tetragonal CaF2 (P42/mnm, tetragonal) | r²SCAN | average volume per atom: 15.9 Å3/atom; vs experimental value: CaF2 (Fm-3m): volume = 13.50 Å³/atom (100 K, diffraction)
rhombohedral AlIn3Cd2O8 (R-3m, rhombohedral) | MACE-MPA-0 (machine-learned potential) | average volume per atom: 13.5 Å3/atom
trigonal TiInAs2 (P3m1, trigonal) | GGA-PBE | electronic DOS in a window of about ±0.2 eV centered on the Fermi energy: 0.697 states/eV per atom | average vF: 1.830 10⁵ m/s | spin polarisation in the vicinity of the Fermi level: 48.31 % | largest on-site spin moment: 0.598 μ_B
Mo4S3Se3Te2 (P3m1) | PET-OMat-S+D3(BJ) (machine-learned potential) | lowest optical phonon frequency at Γ (imaginary shown as negative): 17.96 1/cm